Calculated properties

According to r²SCAN+U, Nd8Cr7RhO24 [P-1] has a bulk modulus B of 194 GPa.
According to r2SCAN, ordered Mg0.8Cd0.2S [R3m] has a bulk modulus B of 60 GPa.
According to r²SCAN+rVV10, Ba3Sn4Bi [I4/mcm] has a bulk modulus B of 32 GPa.
According to r2SCAN, LaAg3Au [P2_1/m] has a bulk modulus B of 84 GPa.
According to r2SCAN, B82-Zr2Al [P63/mmc] has a bulk modulus B of 107 GPa.
According to r²SCAN+rVV10, MgAuZn [Pnma] has a bulk modulus B of 79 GPa.
At the r2SCAN level, ThCr2Si2-type SmCo2Si2 shows a bulk modulus B of 150 GPa.
At the r2SCAN level, spinel Y2CdS4 [Fd-3m] shows a bulk modulus B of 68 GPa.
According to r²SCAN+rVV10, Cd2OS [Pna21] has a bulk modulus B of 82 GPa.
At the r2SCAN level, Mg3RhSn [Cmcm] shows a bulk modulus B of 73 GPa.
At the r2SCAN level, Th2CoC [Cmcm] shows a bulk modulus B of 117 GPa.
According to r2SCAN, Sc3Ni2 [P4/mbm] has a bulk modulus B of 96 GPa.
According to r²SCAN+rVV10, Co2(HPO2S)(HPO3)·2H2O [Pca2_1] has a bulk modulus B of 45 GPa.
According to PBEsol, BaRh3Ge2 [Imma] has a bulk modulus B of 138 GPa.
At the r²SCAN+rVV10 level, Ge7TaTe16 [I-4] shows a bulk modulus B of 18 GPa.
According to r²SCAN+D4, Th2GeI2 [R-3m] has a bulk modulus B of 26 GPa.
At the r2SCAN level, Ba5Nb2O9(O2) [C2/c] shows a bulk modulus B of 83 GPa.
At the r2SCAN level, Ta4WGeB2 [I4/mcm] shows a bulk modulus B of 266 GPa.
At the r²SCAN+rVV10 level, Ca3SnSe4 [Pm-3m] shows a bulk modulus B of 55 GPa.
At the r2SCAN level, Al16Ti7TaO40 [Fmm2] shows a bulk modulus B of 200 GPa.
At the r²SCAN+rVV10 level, SrIn2P2 [P6_3/mmc] shows a bulk modulus B of 59 GPa.
At the r2SCAN level, LaPtGaH2 [P6_3/mmc] shows a bulk modulus B of 89 GPa.
According to r2SCAN, LiCa2Si3 [Pnnm] has a bulk modulus B of 52 GPa.
At the r2SCAN level, Ba2GeN [Pnma] shows a bulk modulus B of 37 GPa.
At the r²SCAN+U level, magnesium metagermanate ilmenite shows a bulk modulus B of 188 GPa. Measurements on MgGeO3 (R-3) find a bulk modulus of 180 GPa (single crystal, high-pressure single-crystal X-ray diffraction).
According to r²SCAN+U, Cs2CoO3 [Cmcm] has a bulk modulus B of 36 GPa.
According to r2SCAN, LuNiSi2 [Cmcm] has a bulk modulus B of 138 GPa.
According to r2SCAN, DyPdGa [Pnma] has a bulk modulus B of 105 GPa.
According to r2SCAN, Mg15Hf48InN16 [Fmm2] has a bulk modulus B of 125 GPa.
According to r2SCAN, lanthanum copper oxysulfide (LaCuOS) [P4/nmm] has a bulk modulus B of 91 GPa.
At the r2SCAN level, VS [P63/mmc] shows a bulk modulus B of 97 GPa.
According to r2SCAN, Cs2NiAs2 [Cmcm] has a bulk modulus B of 20 GPa.